Computed values

formula & symmetry & case & method & calculated E_g [eV] & lab value \\
\hline
YGaN2 & C2/m, monoclinic & - & TASK & 2.57 & - \\
TiMoN & I41md, tetragonal & - & LDA & 0.00 & - \\
CsNa2P & R3m, rhombohedral & - & r2SCAN & 0.36 & - \\
FeZn6 & Fm-3m & +3% biaxial strain in the (111) plane, other dimensions held & EV93 & 0.00 & - \\
TiP2O6F2 & P-3 & at 1 GPa & HSE06+D3 & 4.58 & - \\
Co2AlSi2 & P-3m1 & +3.38% shear strain between [1-100] and [11-20] & vdW-DF2 & 0.00 & - \\
NbNi2Cu3Al2 & P3m1, trigonal & - & HSE06 & 0.00 & - \\
Ag3Cu5 & Cm, monoclinic & - & HSE06 & 0.00 & - \\
MnPtFe4 & Cmmm, orthorhombic & - & HSE06 & 0.00 & - \\
Ru4Ir5 & I4/mmm, tetragonal & - & LDA & 0.00 & - \\
TiCo5 & F-43m, cubic & (001) biaxial strain, ε = +0.75% & LDA & 0.00 & - \\
TiPt2S5Se & P3m1 & +2% biaxial strain in the (0001) plane, other dimensions held & M06-SX & 1.05 & - \\
Co3RuNi4Si4 & P-1 & -2% biaxial strain in the (100) plane & r2SCAN+SOC & 0.00 & - \\
Cl & Fmmm, orthorhombic & - & HSE06+D3 & 3.47 & - \\
K4Co7O16 & P21, monoclinic & - & CAM-B3LYP & 4.64 & - \\
GdH3 & P63/mmc, hexagonal & (0001) biaxial strain, ε = +1% & HSE06 & 0.00 & GdH3 (P-3c1): optical gap 2.55 eV (at an unstated temperature, by optical transmission, on a film) \\
Mg5NiIn & P4/mmm, tetragonal & - & HSE06 & 0.00 & - \\
TaVSn2Se8 & P-1, triclinic & - & HSE06 & 0.00 & - \\
ZrMo2Se4Te2 & Cm, monoclinic & (010) biaxial strain, ε = +1.5% & HISS+SOC & 0.00 & - \\
Ca3V2O8 & C2/m, monoclinic & - & GW (G0W0@r2SCAN) & 5.85 & Ca3V2O8 (R3c): optical gap 3.5 eV (fundamental absorption boundary, optical absorption) \\
SrCuZnAs2 & F222, orthorhombic & I-4m2 ordering & vdW-DF2 & 0.00 & - \\
Mn3Fe2Co & Pm, monoclinic & - & WC & 0.00 & - \\
Sc3Sn & Pm-3m, cubic & - & vdW-DF2 & 0.00 & - \\
MgZnHg2SeTe3 & Pmm2, orthorhombic & - & SCAN0 & 1.74 & - \\